With DFT (PBEsol), we obtain for Zr₅Ga₂C₃ in No. 166 a formation energy of -0.8 eV/atom. Calculations on Sr3Pb5O8 in I4mm with DFT (PBEsol) yield a median ħω of optical transitions of 4.742 eV. Calculations on Cd2HfZrN4 in P2/m (on the lattice of Mg2HfZrN4) with PET-MAD-S 1.6 (machine-learned potential) yield a bulk modulus B of 300 GPa. With hybrid DFT (HSE06), we obtain for MnAu₆Ag₂ in No. 12 (under biaxial strain of +1.2% in the (100) plane) an electronic DOS in a window of about ±0.2 eV centered on the Fermi energy of 0.238 states/eV per atom, a spin polarisation in the vicinity of the Fermi level of 5.78 % and a max. atomic spin moment ms of 4.584 Bohr magnetons. Calculations on Pb₂Sn₂TeSSe₂ in No. 8 with hybrid DFT (HSE06) yield a calculated band gap Eg of 0.9 eV. Calculations on PtCo₄Ni₃ in No. 156 with DFT (r2SCAN) yield a transverse elastic wave velocity in the polycrystal of 2.933 km s⁻¹ and a Debye temperature ΘD from the average sound velocity of 433.0 K. Calculations on Bi₂TeO₆ in No. 41 (under biaxial strain of +1.5% in the (001) plane) with DFT (r2SCAN) yield a conduction-band effective mass of 0.48 m_0. With DSH, we obtain for C₄H₅N₃O₅ in No. 2 (under biaxial strain of -0.75% in the (001) plane) a calculated Eg^dir of 5.572 eV. Calculations on CsNbCl3 in P63/mmc with TASK (remark: doubtful: the k-mesh, or the interpolation on it, may be too coarse) yield an electronic DOS in a window of about ±0.2 eV centered on the Fermi energy of 0.055 states/eV per atom. Calculations on In₃Ga₂PAs₄ in No. 8 with DFT (r2SCAN) yield a mh* (harmonic average over directions) of 0.084 m_0. Calculations on TiSi₃NbC₅ in No. 156 with DFT (PBEsol) yield an electronic DOS in a window of about ±0.2 eV centered on the Fermi energy of 0.319 states/eV per atom. Calculations on Sr3GeO in Pnma (at 6 GPa) with DFT (LDA) yield a cell volume per atom of 22 A^3/atom. When Sr3GeO (Pnma) at ambient pressure is measured, the volume is 25.73 Å³/atom (diffraction). With DFT (PBEsol), we obtain for La₂AlLuO₆ in No. 6 (under uniaxial strain of -1% in the [001] direction) (remark: doubtful) a mh* (harmonic average over directions) of 2.000 m_0. Calculations on BaCdAu₂As₂ in No. 164 with hybrid DFT (HSE06) (remark: doubtful: it includes the strain energy of another functional's geometry) yield a formation energy of -0.5 eV/atom. With HSE06+D3(BJ), we obtain for C₆H₂F₄ in No. 14 (external pressure of 4 GPa) a cell volume per atom of 9 A^3/atom. In experiments on C6H2F4 (P21/c) at ambient pressure, the volume is 11.81 Å³/atom (173 K, diffraction). Calculations on PbCd₃S₄ in No. 6 with hybrid DFT (HSE06) yield a lattice constant a of 7.088 Å, a lattice constant b of 4.203 Å, a length of lattice vector c of 7.437 Å, a ρ of 5.053 g cm⁻³, an avg. NN distance rNN of 2.574 Å and a conventional-cell β of 93.84 deg. Calculations on LaMn₂Al₅ in No. 139 (using the HfMn₂Al₅ cell parameters) with DFT (r2SCAN) yield an avg. NN distance rNN of 2.575 Å and a mean bond length between the La site and its 12 nearest neighbours of 2.931 Å. With sX-LDA, we obtain for Zn₂Hg₂SeTe₃ in No. 8 a calculated band gap Eg of 0.2 eV. With DFT (LDA), we obtain for Cs₂AgCoCl₆ in No. 164 a lowest ω_opt(Γ) (< 0 if imaginary) of 44.10 cm-1. Calculations on Re₂GaC in No. 194 (external pressure of 2.5 GPa) with DFT (PBEsol) yield an electronic DOS in a window of about ±0.2 eV centered on the Fermi energy of 0.793 states/eV per atom. Calculations on TiRuPtZn in No. 216 with DFT (PBEsol) yield a formation energy of -0.7 eV/atom. Calculations on In₂TeSe in No. 156 with PET-OMat-S+D3(BJ) (machine-learned potential) (remark: without LO-TO splitting) yield a highest-frequency Γ mode without LO–TO splitting of 208 cm-1. Calculations on ZnInBiTe in No. 160 with DFT (LDA) yield a formation energy of 0.0 eV/atom. With r²SCAN+D3(BJ), we obtain for Sb₃Se₄ in No. 166 (under uniaxial strain of -2.4% in the [11-20] direction) a length of lattice vector c of 37.44 Å, a ρ of 5.910 g cm⁻³, an avg. NN distance rNN of 2.782 Å, a minimum distance from Sb to its nearest neighbors of 2.710 Å, a longest Sb–X distance (X = first-shell neighbor) of 3.138 Å and a mean transverse strain ε_trans of 1.957 %.